First-principles data

C$_{36}$H$_{22}$F$_{10}$ in P$\bar{1}$ was studied in r²SCAN+rVV10, where its distance to the next valence band equals 0.26 eV.
PuNaTeSe in R3m was studied in r²SCAN+rVV10, where its electron mass (in the ab plane) equals 9.7 m_e and its electron mass (along c) equals 33 m_e.
In$_3$PbK$_3$I$_8$ in R$\bar{3}$m was studied in r²SCAN+rVV10, where its electrons per atom (filled shells, K 3p) equals 6.0, its band centre from the valence band top (filled shells, K 3p) equals -13.40 eV, its electrons per atom (filled shells, Pb 6s) equals 2.0, its band centre from the valence band top (filled shells, Pb 6s) equals -7.35 eV, its electrons per atom (filled shells, Pb 6p) equals 1.6 and its electrons per atom (filled shells, In 5s) equals 2.0.
InIrZr$_2$ in P4/mmm was studied in r2SCAN, where its states at the Fermi level equals 0.56 per eV per atom.
K4Cu4OCl10 in C2/c was studied in r²SCAN shifted to the HSE06 gap, where its onset of direct absorption at 1 per μm equals 3.06 eV, its theoretical onset above band gap equals 0.04 eV, its onset of direct absorption at 10 per μm equals 3.35 eV, its direct absorption at 589 nm equals 0.00 per μm and its efficiency of an ideal solar cell 0.5 μm thick by direct absorption equals 3.2 %.
In the lab, TmLaS3 (Pnma) shows a band gap of 1.6 eV (diffuse reflectance). TmLaS$_3$ in P2$_1$/m was studied in r2SCAN (remark: 4f levels left out), where its theoretical band gap equals 1.06 eV.
BaFe$_2$Nb$_2$P$_6$O$_{24}$ in P2$_1$/c was studied in HSE06, where its theoretical band gap equals 4.03 eV.
Within r²SCAN+rVV10, YSbAt6 in C2 is found to have a volume of 44.9 Å³ per atom.
FeNb$_3$Ta$_4$ in P4/mmm was studied in r2SCAN, where its unscreened plasma energy of free electrons equals 6.39 eV, its least unscreened plasma energy over polarisations equals 4.55 eV, its lowest plasmon equals 21.08 eV, its plasmonic quality −ε1/ε2 at 633 nm equals 0.37, its sunlight absorbed by an opaque piece equals 33 % and its daylight through a 10 nm film equals 24 %.
Ba2SrMg3 in P4/mmm was studied in r2SCAN, where its quadrupole coupling size (Sr) equals 11.5 MHz and its highest NQR line (Sr) equals 1.91 MHz.
Mg$_9$La$_2$Ba in R$\bar{3}$m was studied in r2SCAN, where its bulk modulus equals 33 GPa.
Ga$_5$Co$_8$Fe$_3$ in R$\bar{3}$m was studied in r2SCAN, where its states at the Fermi level per eV per atom of its element (Fe 3d) equals 0.12, its states at the Fermi level per eV per atom of its element (Co 3d) equals 0.39, its states at the Fermi level per eV per atom of its element (Ga 4s) equals 0.031 and its states at the Fermi level per eV per atom of its element (Ga 4p) equals 0.18.
Within r2SCAN, Li$_6$Br$_5$Cl in C2/m is found to have a mean Bader charge (Li) of 0.91 e, a mean Bader charge (Br) of -0.91 e and a mean Bader charge (Cl) of -0.93 e.
Au$_2$Ag$_2$La in I4/mmm was studied in r2SCAN, where its unscreened plasma energy of free electrons equals 4.85 eV, its least unscreened plasma energy over polarisations equals 4.37 eV, its lowest plasmon equals 8.10 eV, its plasmonic quality −ε1/ε2 at 633 nm equals 0.37, its sunlight absorbed by an opaque piece equals 35 % and its daylight through a 10 nm film equals 39 %.
Within r2SCAN, Cu2AuZnAl in P21/m is found to have an absorption of a small sphere in water (400 to 700 nm) of 25 μm²/μm³ and an absorption of a small sphere in water (700 to 1350 nm) of 2.3 μm²/μm³.
Within r2SCAN, Zr2CuSi2 in C2/m is found to have a shear modulus of 97.9 GPa, a Young's modulus of 242 GPa, a Poisson ratio of 0.24, a density of 6.14 g/cm³, a hydrostatic bulk modulus of 153 GPa and a universal anisotropy index of 0.23.
Within r²SCAN+rVV10, NiLa$_2$As in Cmcm is found to have a permittivity at 633 nm (ε1) of 5.2 and a permittivity at 633 nm (ε2) of 11.
Hf$_3$CrSe$_6$ in R$\bar{3}$ was studied in r2SCAN, where its magnetic moment equals 0.00 μB per atom.
MnO$_5$S in P$\bar{1}$ was studied in r²SCAN+U, where its electron mass (along c) equals 0.34 m_e and its electron mass (at 15° from the normal to the bc plane) equals 25 m_e.
Rh$_2$SrSiAs in I4mm was studied in r2SCAN, where its volume equals 18.5 Å³ per atom.
Within r2SCAN, Sn$_3$Pd$_4$ScCa$_2$ in P$\bar{4}$m2 is found to have a theoretical band gap of 0.00 eV.
Within r²SCAN+rVV10, La6SiP2Se3 in C2/m is found to have an interband ε2 (3 eV) of 7.1 and an interband ε2 (5 eV) of 7.7.
Within r2SCAN, AuPd$_6$Te in Fm$\bar{3}$m is found to have a plasma frequency of 3.51 eV, a rms Fermi velocity of 2.90 ×10⁵ m/s and a resistivity times mean free path of 13.0 ×10⁻¹⁶ Ω m².
Within r2SCAN, Co$_2$Ba$_2$Ge$_2$N in P$\bar{1}$ is found to have a shear modulus of 27.3 GPa, a Young's modulus of 69.8 GPa, a Poisson ratio of 0.28, a density of 6.10 g/cm³, a hydrostatic bulk modulus of 50.3 GPa and a universal anisotropy index of 1.5.